formula	symmetry	case	functional	remark	result	experimental value
Ca2NF	R-3m	-	DFT-HSE06	-	theoretical band gap 3.10 eV	-
SrMg5Cu2	Immm	-	DFT-r2SCAN	-	density 3.08 g/cm³; energy above competing phases 45 meV/atom; states at Fermi level 0.52 per eV per atom	-
Cd2InBi5	Cm	-	r²SCAN+rVV10	-	elongation of the equilibrium shape 1.1; flatness of the equilibrium shape 1.037; share of the equilibrium shape on its main form of face 27 %; mean surface energy of the equilibrium shape 0.43 J/m²; formation energy of a 5 nm particle 0.197 eV per atom; sphericity of the equilibrium shape 0.94	-
Al2Si2O7	P21/c	-	r²SCAN+rVV10	-	volume 10.3 Å³ per atom	-
WMo3(331) surface	Fm-3m	-	DFT-r2SCAN	-	work function 4.24 eV	-
Nb6PtAu	Pm-3	-	DFT-r2SCAN	-	volume 17.5 Å³ per atom	-
Y3Rh2In3	P-62m	(11-21) surface	DFT-r2SCAN	-	adsorption energy of O by r2SCAN -1.827 eV	-
AgCuZnSiTe4	I-4	-	HSE06+D3	-	formation energy -0.22 eV per atom	-
LiSiB	P63mc	-	DFT-HSE06	-	formation energy -0.10 eV per atom	-
CaAcTl2	Fm-3m	-	DFT-r2SCAN	-	volume 32.3 Å³ per atom	-
FeVTe2	P21/c	-	DFT-r2SCAN	-	theoretical band gap 0.08 eV	-
TlBiF4	P21/m	-	r²SCAN+rVV10	-	bulk modulus 52 GPa	-
ZrTa2AlC2(10-10) surface	P63/mmc	-	DFT-r2SCAN	on (10−10), O next to Ta, H to Al and Ta	energy of H2O's fragments side by side in r2SCAN -1.97 eV	-
TaNi2Te2	Pnma	-	r²SCAN+rVV10	-	volume 19.8 Å³ per atom	volume 19.68 Å³/atom (diffraction)
BeTe	F-43m	Li on Be's site	a hydrogen-like model (on r²SCAN's band mass)	a hydrogen-like estimate	defect's deepest level, from the nearer band edge 0.13 eV; defect's acceptor level, above the valence-band top 0.13 eV	-
ZrTa2N(001) surface	P4/nmm	-	RPBE	-	adsorption energy of CO by RPBE -0.722 eV	-
MgBe2N2	P-3m1	-	DFT-HSE06	-	theoretical band gap 5.40 eV	-
LiGdZn2Ge2	P-3m1	(0001) surface	DFT-r2SCAN	-	surface energy 0.64 J/m²	-
ZrCoBC(111) surface	P4/nmm	-	DFT-r2SCAN	-	surface energy 2.10 J/m²	-
monoclinic Ag2Mo2O7	P21/c	-	DFT-HSE06	-	theoretical least direct gap 3.23 eV; theoretical band gap with spin-orbit coupling 3.14 eV	Ag2Mo2O7 (P-1): smallest direct gap 2.71 eV (diffuse reflectance), band gap 2.63 eV (diffuse reflectance)
K2PbTe2	Cmc21	-	DFT-HSE06	-	theoretical band gap 1.51 eV	-
AlS	R3m	interstitial F atom	the study of a defect (r²SCAN+rVV10, against HSE06's band edges)	-	defect's formation energy in mid-gap, under the growth that favours it 0.22 eV; interstitial's formation energy in mid-gap, from its element -4.99 eV	-
kesterite Ag2ZnGeS4	I-4	-	a calculation of effective masses (r²SCAN on HSE06's structure, without spin-orbit coupling)	-	electron mass in the lightest direction 0.19 mₑ; electron mass in the heaviest direction 0.20 mₑ; density-of-states mass of the electrons 0.19 mₑ; electrons' distance to the next band at their edge 1.65 eV; electrons' least distance to the next band, among the states near their edge 1.57 eV; distance from the electrons' edge to the other spin's 0.00 eV	-
VTe7S8O32	P1	-	DFT-r2SCAN	-	density 3.99 g/cm³; energy above competing phases 116 meV/atom; cohesive energy 3.95 eV/atom	-